Compound & Space group & lab value & Functional & E$_{form}$ [eV/atom] \\
\hline
Ho$_2$NiPt$_7$ & No. 6 & - & r2SCAN & -0.69 \\
half-Heusler yttrium platinum bismuthide & - & - & PBE & -1.04 \\
NaPbF$_3$ & No. 63 & - & r²SCAN+rVV10 & -2.72 \\
TmFeO3 & Pnma & - & r2SCAN & -2.87 \\
K₂PdI₂Br₄ & Imm2 & - & r2SCAN & -1.02 \\
Cs2Os2Mo6O27 & P-3 & - & r²SCAN+U & -1.74 \\
CoPt3Se8 & P-3m1 & - & r²SCAN+rVV10 & -0.42 \\
Ba$_2$TaWO$_6$ & No. 225 & - & r2SCAN & -2.89 \\
molybdenum disilicide & No. 22 & MoSi2 (I4/mmm): formation enthalpy -137.1 kJ/mol (298 K, combustion calorimetry) & PBE & -0.47 \\
Zr$_2$N$_2$S & No. 194 & - & r2SCAN & -1.98 \\
(CH4O)(Cl2) & P21 & - & r2SCAN & -0.39 \\
ZnAl2SnN4 & I-42m & - & r2SCAN & -0.83 \\
OsAsTe & No. 14 & - & r2SCAN & -0.27 \\
Co$_2$FeSe$_4$ & No. 12 & - & r²SCAN+rVV10 & -0.32 \\
TlSnSbO$_6$ & No. 102 & - & r²SCAN+rVV10 & -1.50 \\
SrCd2Ge2 & I4/mmm & - & r2SCAN & -0.36 \\
Ge$_3$SbTe$_2$ & No. 160 & - & r²SCAN+D4 & 0.01 \\
ZrTi$_3$Mo$_2$ & No. 65 & - & r2SCAN & 0.01 \\
AcCl$_2$F & No. 11 & - & optB86b-vdW & -3.29 \\
CaPbCl$_4$ & No. 141 & - & r²SCAN+rVV10 & -2.10 \\
KDyS2 & R-3m & - & r²SCAN+rVV10 & -2.21 \\
Co2SiP4S & C2/m & - & PBE & -0.49 \\
zirconium nitride fluoride & No. 166 & - & rev-vdW-DF2 & -2.58 \\
Rb$_3$Ca$_2$F$_7$ & No. 139 & - & r2SCAN & -3.58 \\